DFT results

Calculations on La4HfAs5 (100) in I4 (thickness t = 14.1 Å) with HISS yield a density of states within about 0.2 eV of the Fermi level of 0.184 states/eV per atom.

Calculations on aluminum at the gallium position in Au2GaSn2 in Cmc2_1 (1-in-6 replacement) with DFT-PBEsol yield a density of states within about 0.4 eV of the Fermi level of 0.289 states/eV per atom.

Calculations on SrTiO3 (010) in P2_1/m (thickness t = 5.8 Å) with hybrid DFT (HSE06) yield a theoretical smallest direct gap of 5.038 eV. Measurements on bulk SrTiO3 (perovskite, Pm-3m) find a smallest direct gap of 3.75 eV (ellipsometry).

Calculations on LaCr2SiGeC in P4mm with DFT-PBEsol yield a density of states within about 0.4 eV of the Fermi level of 0.728 states/eV per atom, a spin polarisation near the Fermi level of 4.55 %, a largest spin moment on one atom of 0.288 μB and an energy of mixing from LaCr2Si2C and LaCr2Ge2C in the P4/mmm structure of -1.267 meV/atom.

Calculations on paramontroseite VO2 (100) (thickness t = 13.9 Å) with hybrid DFT (HSE06) yield a net magnetic moment of 0.3 μB per atom.

Calculations on the (110) surface of NiCuAl2 in P4/mmm (4.1 Å film) with hybrid DFT (HSE06) yield a work function of 4.8 eV.

Calculations on a sheet of ScBiTe3 with WC yield a theoretical widest gap near the Fermi level of 1.383 eV and a theoretical gap between filled and empty levels of 1.383 eV.

Calculations on Sc6IrTe2 in P-62m with DFT (r2SCAN) yield a lattice constant a of 7.758 Å, a lattice constant c of 3.838 Å, a density of 5.952 g/cm³, a mean distance to the nearest neighbour of 2.859 Å and a mean distance from Te to its 9 nearest neighbours of 3.055 Å. Measurements on it find a = 7.669, c = 3.844 Å (polycrystal, 1.5 K, neutron diffraction).

With DFT (r2SCAN), we obtain for a neutral gallium antisite on the magnesium site in Mg4LaGa3 in P4/mmm (32-atom host supercell) a mean outward shift of the defect site's first shell of neighbours of -0.050 Å and a largest shift of a host atom of 0.096 Å.

With DFT (r2SCAN), we obtain for IrWO5 in Pm a density of states within about 0.4 eV of the Fermi level of 0.246 states/eV per atom.

Calculations on the (11-20) surface of InSnBr3 in R3c (8.0 Å film) with HISS yield an electron affinity of 3.1 eV.

With rev-vdW-DF2, we obtain for a neutral lithium interstitial defect in Al4N2PAs in P3m1 (32-atom host supercell) a density of states within about 0.4 eV of the Fermi level of 0.126 states/eV per atom.